{"compound": "rutile-type iron(II) fluoride", "method": "r2SCAN-L", "remark": "in its own antiferromagnetic order", "net moment [μB/atom]": 0.00, "experiment": "FeF2 (amorphous): saturation moment per atom = 1.3 μB (film, approximate; saturated at high field, below 21 K, magnetization)"}
{"compound": "nickel oxide", "space_group": "Fm-3m", "method": "rev-vdW-DF2", "remark": "in its own antiferromagnetic order", "net moment [μB/atom]": 0.00}
{"compound": "D022 Pd3Ta", "space_group": "I4/mmm", "method": "revPBE", "net moment [μB/atom]": 0.00}
{"compound": "Ce3Ga3Ge2O10S3", "space_group": "P-62c", "method": "RPBE", "net moment [μB/atom]": 0.10}
{"compound": "europium diselenide", "space_group": "I4/mcm", "method": "revPBE", "net moment [μB/atom]": 2.33, "experiment": "saturation moment per atom = 2.333 μB (tetragonal, single crystal, in a saturating field, 2 K, isothermal magnetisation)"}
{"compound": "rutile-type manganese(II) fluoride", "method": "HSE06+D3", "remark": "D3 may have made this false; in its own antiferromagnetic order", "net moment [μB/atom]": 0.00}
{"compound": "L12 FePd3", "space_group": "Pm-3m", "method": "DFT-r2SCAN", "net moment [μB/atom]": 1.11, "experiment": "saturation moment per atom = 1.09 μB (experimental moment per formula unit)"}
{"compound": "niobium triselenide", "space_group": "P2_1/m", "method": "PBE+D3", "net moment [μB/atom]": 0.00}
{"compound": "C40 vanadium disilicide", "method": "PBE0", "net moment [μB/atom]": 0.08}
{"compound": "rutile-type nickel fluoride", "method": "DFT-HSE06", "remark": "in its own antiferromagnetic order", "net moment [μB/atom]": 0.00}
{"compound": "GdFeO3", "space_group": "Pnma", "method": "PBE0", "remark": "in its own antiferromagnetic order", "net moment [μB/atom]": 0.00, "experiment": "saturation moment per atom = 0.0098 μB (orthoferrite, in a saturating field, weak ferromagnetic moment of canted antiferromagnet)"}
{"compound": "braunite (Mn7SiO12)", "method": "BLYP", "net moment [μB/atom]": 0.65}
{"compound": "TiAu2", "space_group": "I4/mmm", "method": "PBE0", "remark": "in its own antiferromagnetic order", "net moment [μB/atom]": 0.00}
{"compound": "La5Si3", "space_group": "I4/mcm", "method": "r2SCAN0", "net moment [μB/atom]": 0.02}
{"compound": "cubic nickel diselenide", "method": "DFT-PBEsol", "net moment [μB/atom]": 0.00}
{"compound": "tetragonal pentamolybdenum trisilicide", "method": "PBE0", "net moment [μB/atom]": 0.00}
{"compound": "Heusler TiCo2Si", "method": "vdW-DF-cx", "net moment [μB/atom]": 0.49, "experiment": "saturation moment per atom = 0.49 μB (L2_1)"}
{"compound": "C15 YFe2", "space_group": "Fd-3m", "method": "DFT-PBE", "net moment [μB/atom]": 1.05, "experiment": "saturation moment per atom = 0.967 μB (cubic, magnetization)"}
{"compound": "CuSr2O2Br2", "space_group": "I4/mmm", "method": "RPBE", "remark": "it relaxed far from the starting structure", "net moment [μB/atom]": 0.00}
{"compound": "blue vitriol (CuSO4·5H2O)", "method": "PBE0", "net moment [μB/atom]": 0.05}
{"compound": "Cr2SiO4", "space_group": "Fddd", "method": "r2SCAN+D3", "remark": "D3 may have made this false; in its own antiferromagnetic order", "net moment [μB/atom]": 0.00}
{"compound": "Heusler GaHfNi2", "method": "MS2", "net moment [μB/atom]": 0.00}
{"compound": "nitinol austenite", "method": "r2SCAN-L", "net moment [μB/atom]": 0.00}
{"compound": "Cu4O3", "space_group": "I4_1/amd", "method": "revPBE", "remark": "in its own antiferromagnetic order", "net moment [μB/atom]": 0.00}